Calculated properties

Cu$_2$Co$_3$Ni$_3$ (P4mm) by SevenNet-l3i5 (machine-learned potential) => E$_f$ 0.0 eV per atom
cubic gallium(III) arsenide, +6.75% [110]/[001] shear strain by MACE-MPA-0 (machine-learned potential) => lowest optical phonon frequency at Γ (imaginary shown as negative) 242.0 cm-1
ScCoO$_3$ (R$\bar{3}$c) by DFT (PBEsol) (remark: doubtful) => conduction-band effective mass 3.50 m0
MgZn2-type W$_2$Ni$_3$Si, uniaxially strained by -1% along [0001] by SevenNet-l3i5 (machine-learned potential) => E$_{strained}$ − E$_{unstrained}$ 1.124 meV atom⁻¹, uniaxial stress σ (positive in tension) -2.954 GPa
CdPbTe2 (P3m1) by WC => calculated E$_{gap}$ 0.4 eV
W$_6$NiZn (Pm$\bar{3}$) by DFT (PBEsol) => electronic density of states near the Fermi level (within about 0.2 eV) 0.740 states/eV per atom
SbInSeTe$_2$, two-dimensional (2D) nanosheet by HSE06 hybrid DFT => calculated lowest direct bandgap 1.156 eV
Hf$_3$AlC$_2$ (P6$_3$/mmc), cell parameters taken from Ti$_3$AlC$_2$ by r2SCAN meta-GGA => incompressibility 324 GPa
Ti$_2$AlO$_4$ (Fd$\bar{3}$m) by DFT (PBEsol) => lattice constant a 8.269 Å, ρ 4.386 g/cm^3, mean nearest-neighbour distance 1.855 Å, distance from aluminum to the closest atom in its first coordination shell 1.764 Å, largest Al–ligand distance in the first coordination shell 1.764 Å
Sn4S5Se3 (Cm), -3% uniaxial strain along [010] by PBE+D3(BJ) => cell volume per atom 23 Å³/atom
Fe3C2 (I4/mmm), +1.5% biaxial strain in the (001) plane by DFT (PBE) => lattice constant a 2.856 Å, c-axis length 11.52 Å, ρ 6.771 g/cm^3, mean nearest-neighbour distance 1.878 Å, distance from iron to the closest atom in its first coordination shell 1.858 Å, largest Fe–ligand distance in the first coordination shell 2.024 Å
YScAlN$_3$ (P2/c), under 10 GPa pressure by DFT (PBEsol) => cell volume per atom 11 Å³/atom
LaTiO$_2$Se (P4/mmm) by DFT (PBEsol) => electronic density of states near the Fermi level (within about 0.2 eV) 0.367 states/eV per atom
BaSnO2 (P4mm), on the lattice of PbSnO2 by HSE06@PBE => calculated lowest direct bandgap 2.146 eV
ordered GaP$_{0.25}$As$_{0.75}$ (Amm2) by B3PW91 => calculated lowest direct bandgap 1.913 eV [experiment: GaP0.25As0.75 (alloy, F-43m): band gap 1.72 eV (film, photoluminescence)]
HfGe$_2$SiO$_8$ (C2) by MACE-MPA-0 (machine-learned potential) => E$_f$ -2.5 eV per atom